Simulation summary

| Crystal | Space group | measured | Method | Volume [Å³ per atom] |
|---|---|---|---|---|
| F6FeY | Fm-3m | - | HSE | 17.3 |
| Cr2InO8Sc | P-3m1 | - | HSE | 16.7 |
| MoNi8 | I4/mmm | - | EAM (force field) | 11.3 |
| BiRhSe | P2_13 | - | GGA-PBEsol | 20.6 |
| Zr2Si | I4/mmm | Zr2Si (I4/mcm): volume = 19.39 Å³/atom (diffraction) | GGA-PBEsol | 18.9 |
| BaIr4La8 | C2/m | - | MACE-MPA-0 (machine-learned potential) | 35.8 |
| AsSb4Y5 | I4/mmm | - | SevenNet-0 (machine-learned potential) | 29.0 |
| CdHgS2 | Pmc2_1 | - | r2SCAN+rVV10 | 25.3 |